First-principles data

Formula  Space group  Theory  Average volume per atom [Å3/atom]  lab value
monoclinic TlSbO2  C2/c, no. 15  r2SCAN  21.3  -
tetragonal Ni4Pd2In2N  P4/mmm, no. 123  r2SCAN  13.0  -
rhombohedral NiHf6Te8  R-3, no. 148  r2SCAN  32.5  -
rhombohedral YHfN  R-3m, no. 166  r2SCAN  17.9  -
cubic WCo2Zn  Fm-3m, no. 225  r2SCAN  12.3  -
orthorhombic CuGa2O3(OH)  Pmn21, no. 31  r2SCAN+D4  9.7  -
monoclinic Rb6BaBi4Zr4O18  P2/m, no. 10  r2SCAN  18.8  -
beta-silver telluride  P21/c, no. 14  r2SCANh  23.1  volume 22.58 Å³/atom (295 K, diffraction)
orthorhombic Mn15O16  Pmm2, no. 25  r2SCAN+U  11.2  -
orthorhombic NiZn2  Cmm2, no. 35  r2SCAN  12.3  -
rhombohedral Cd11Zn12BeO24  R3, no. 146  B3LYP  14.1  -
cubic Cs2Ca2(SO4)3  P213, no. 198  r2SCAN  16.3  -
tetragonal Ta8CuAu3  P4/mmm, no. 123  r2SCAN  17.4  -
Ag2Al2SeS3  C2  HSE06  22.2  -
hexagonal La2ZnGeO2  P63/mmc, no. 194  r2SCAN  19.4  -
monoclinic tricopper antimonide  P21/c, no. 14  r2SCAN  16.9  -